Crystal  Symmetry  Case  measured  Method  Remark  Highest-frequency Γ mode without LO–TO splitting [1/cm]
AuNa₄RbP₂  R3̄m  -  -  PET-MAD-S 1.6+D3(BJ) (machine-learned potential)  without LO-TO splitting  307
Co₄WTa  Cmmm  -  -  PBEsol  doubtful: the cells may differ in a second way, such as a distortion that only some of them made, so their differences needn't come from the stated change; without LO-TO splitting  243
NaKRbP  P6₃mc  -  -  r²SCAN  without LO-TO splitting  184
Rh₂Re  Cmcm  pressurized to 5 GPa  -  PET-OMat-S (machine-learned potential)  without LO-TO splitting  263
gamma-magnesium orthogermanate  -  -1.5% axial strain in the [001] direction  unstrained Mg2GeO4 (Fd-3m): highest zone-centre phonon = 777 cm⁻¹ (powder, Raman)  HISS  without LO-TO splitting  824
AlSeCl7  P1  at 6 GPa  -  r2SCAN+D3(BJ)  without LO-TO splitting  570
SnCuCa  P4/nmm  -  -  HSE06  without LO-TO splitting  191
Sn₂HfO₆  P3̄1m  -1.2% axial strain in the [0001] direction  -  N12  without LO-TO splitting  721
calcium titanate (CaTiO₃)  Imma  -  -  PBEsol  without LO-TO splitting  816
Cd₃Ca₂Se₄Te  Cm  -  -  HSE06  without LO-TO splitting  200
Al₃BN₄  P4̄3m  -  -  PBEsol  without LO-TO splitting  758
SnAl₂ZnN₄  I4̄  -  -  PBEsol  without LO-TO splitting  701